Simulation summary

Compound & Symmetry & System & Theory & Result & measured \\
\hline
L12 Pd3Fe & - & point defect In_Pd, 1 in 24 & r2SCAN & unit cell dimension a 3.875 Å; average distance from the impurity site to the 12 nearest atoms 2.779 Å; volume change per atom 1.151 % & - \\
TiInNaF6 & P312, no. 149 & point defect Cl_F, 1 in 18 & HSE06 & unit cell dimension a 5.744 Å; mean dopant–nearest-neighbour distance 2.450 Å & - \\
AlNi4Y2Ge3 & P-4m2, no. 115 & - & r2SCAN & unit cell dimension a 4.002 Å; length of lattice vector c 9.831 Å; ρ 6.932 g/cc; average nearest-neighbor distance 2.496 Å; average distance from Al to its 4 nearest neighbors 2.394 Å & - \\
Hf3S4Te2 & P3m1, no. 156 & point defect Nb_Hf (site 2 of 3), 1 in 12 & r2SCAN+D3(BJ) & unit cell dimension a 3.713 Å; length of lattice vector c 18.62 Å; average distance from the impurity site to the 6 nearest atoms 2.530 Å; volume change per atom -1.224 % & - \\
Ni2CaSiAs & I4mm, no. 107 & point defect Ga_As, 1 in 5 & r2SCAN & unit cell dimension a 4.002 Å; length of lattice vector c 9.785 Å; average distance from the impurity site to the 5 nearest atoms 2.432 Å; volume change per atom 0.600 % & - \\
B19 PtTi & Pmma, no. 51 & - & r2SCAN & unit cell dimension a 4.607 Å; unit-cell edge length b 2.764 Å; length of lattice vector c 4.853 Å & a = 4.59 Å (powder, X-ray diffraction, on the paper's own axes) \\
TiCrC2 & P63/mmc & Si substituting for C, 1 in 16 & r2SCAN & unit cell dimension a 2.975 Å; length of lattice vector c 9.798 Å; average distance from the impurity site to the 7 nearest atoms 2.251 Å; volume change per atom 3.725 % & - \\
Rh6HfSi4 & P-6m2, no. 187 & point defect Ir_Rh (5-fold site), 1 in 18 & r2SCAN & unit cell dimension a 6.941 Å; length of lattice vector c 3.702 Å; average distance from the impurity site to the 5 nearest atoms 2.453 Å; volume change per atom 0.147 % & - \\
Hf6GeAs2 & P31m, no. 157 & point defect Nb_Hf (12-fold site), 1 in 18 & r2SCAN & unit cell dimension a 7.217 Å; length of lattice vector c 3.799 Å; average distance from the impurity site to the 12 nearest atoms 2.985 Å; volume change per atom -0.635 % & - \\
RuNb2Si2 & P4/mbm, no. 127 & - & r2SCAN & unit cell dimension a 6.089 Å; length of lattice vector c 4.081 Å; ρ 7.530 g/cc; average nearest-neighbor distance 2.485 Å; minimum interatomic distance 2.356 Å & - \\
ZrTl2F6 & P-3m1, no. 164 & point defect In_Tl, 1 in 6 & r2SCAN & unit cell dimension a 6.113 Å; length of lattice vector c 4.804 Å; average distance from the impurity site to the 12 nearest atoms 3.145 Å; volume change per atom 0.454 % & - \\
CrRh2 & - & (010) film, about 14 Å thick ({10-10} on the underlying hexagonal axes) & PBEsol & unit cell dimension a 2.661 Å; unit-cell edge length b 4.219 Å; average nearest-neighbor distance 2.587 Å; vertical distance between the top and bottom atoms 12.16 Å & - \\
LuAgTe2 & P-421m & - & HSE06 & unit cell dimension a 7.087 Å; length of lattice vector c 4.602 Å; ρ 7.731 g/cc; average nearest-neighbor distance 2.907 Å; minimum interatomic distance 2.870 Å & LuAgTe2 (trigonal, CuScS2 type, P3m1): density = 8.06 g/cm³ (X-ray) \\
CuPdHf4 & Cmmm, no. 65 & point defect Zn_Cu, 1 in 6 & r2SCAN & unit cell dimension a 4.499 Å; unit-cell edge length b 11.32 Å; length of lattice vector c 4.489 Å; average distance from the impurity site to the 12 nearest atoms 2.981 Å; volume change per atom 0.382 % & - \\
TaTi3Si2Ge2 & Pmm2 & - & r2SCAN & unit cell dimension a 3.633 Å; unit-cell edge length b 4.551 Å; length of lattice vector c 7.493 Å & - \\
LaRu2Ga3 & P6/mmm & Si substituting for Ga, 1 in 18 & r2SCAN & unit cell dimension a 5.525 Å; length of lattice vector c 4.047 Å; average distance from the impurity site to the 8 nearest atoms 2.603 Å; volume change per atom -0.223 % & - \\
Pt3NbCa2Ge4 & C222, no. 21 & point defect Al_Ge (site 3 of 3), 1 in 12 & r2SCAN & unit cell dimension a 5.914 Å; unit-cell edge length b 5.921 Å; length of lattice vector c 10.96 Å; average distance from the impurity site to the 5 nearest atoms 2.601 Å; volume change per atom 0.257 % & - \\
Y3Sc4N7 & I4mm & Zr substituting for Sc (site 1 of 4), 12.5% Zr & r2SCAN & unit cell dimension a 3.319 Å; length of lattice vector c 32.79 Å; average distance from the impurity site to the 6 nearest atoms 2.309 Å; volume change per atom 0.010 % & - \\
In4Se3S & Imm2 & - & r2SCAN+D3(BJ) & unit cell dimension a 3.984 Å; unit-cell edge length b 33.52 Å; length of lattice vector c 6.897 Å & - \\
W2B (ditungsten boride) & I4/mcm, no. 140 & point defect Ge_W, 1 in 16 & r2SCAN & unit cell dimension a 5.575 Å; length of lattice vector c 4.717 Å; average distance from the impurity site to the 15 nearest atoms 2.775 Å; volume change per atom -0.383 % & - \\
chalcopyrite copper aluminum diselenide & - & point defect In_Cu, 1 in 10 & r2SCAN & unit cell dimension a 5.678 Å; length of lattice vector c 11.10 Å; average distance from the impurity site to the 4 nearest atoms 2.928 Å; volume change per atom 3.502 % & - \\
monoclinic strontium orthosilicate & - & point defect Ag_Sr (8-fold site), 1 in 8 & r2SCAN & unit cell dimension a 5.754 Å; unit-cell edge length b 7.102 Å; length of lattice vector c 11.16 Å; average distance from the impurity site to the 8 nearest atoms 2.635 Å; volume change per atom -0.312 % & - \\
LaAg5F8 & I-4m2 & - & r2SCAN & unit cell dimension a 7.572 Å; length of lattice vector c 7.459 Å & - \\
WSi4C5 & P3m1, no. 156 & point defect B_Si (site 2 of 4), 1 in 16 & r2SCAN & unit cell dimension a 3.078 Å; length of lattice vector c 13.05 Å; average distance from the impurity site to the 4 nearest atoms 1.778 Å; volume change per atom -1.363 % & - \\
TaLaCa2N4 & Pmn2_1, no. 31 & point defect P_N (site 3 of 3), 1 in 16 & HSE06 & unit cell dimension a 7.727 Å; unit-cell edge length b 6.818 Å; length of lattice vector c 5.553 Å; mean dopant–nearest-neighbour distance 2.391 Å; volume change per atom 3.884 % & - \\
BaLa2O4 & Fd-3m & Y substituting for La, 1 in 8 & PBEsol & unit cell dimension a 10.33 Å; average distance from the impurity site to the 6 nearest atoms 2.308 Å; volume change per atom -1.913 % & - \\
Zn3Pd2 & R-3m, no. 166 & - & r2SCAN & unit cell dimension a 4.198 Å; length of lattice vector c 13.80 Å & - \\
Hf2VTa2C5 & Cm & - & r2SCAN & unit cell dimension a 5.492 Å; unit-cell edge length b 3.174 Å; length of lattice vector c 12.98 Å; ρ 12.30 g/cc; average nearest-neighbor distance 2.218 Å; average distance from Hf to its 6 nearest neighbors 2.283 Å & - \\
AgLa2Si3 & Fmmm, no. 69 & point defect Lu_La (next to 4 Ag and 8 Si), 1 in 8 & r2SCAN & unit cell dimension a 8.369 Å; unit-cell edge length b 8.792 Å; length of lattice vector c 14.47 Å; average distance from the impurity site to the 12 nearest atoms 3.234 Å; volume change per atom -2.011 % & - \\
SnCdNa2O4 & P2/m, no. 10 & - & r2SCAN & unit cell dimension a 5.730 Å; unit-cell edge length b 3.220 Å; length of lattice vector c 5.752 Å & - \\
HfK2TeO6 & Fm-3m, no. 225 & - & r2SCAN & unit cell dimension a 8.007 Å & - \\
Pd6PtV & P4/mmm, no. 123 & - & PBEsol & unit cell dimension a 5.479 Å; length of lattice vector c 3.820 Å; ρ 12.81 g/cc; average nearest-neighbor distance 2.692 Å; average distance from Pt to its 12 nearest neighbors 2.752 Å & - \\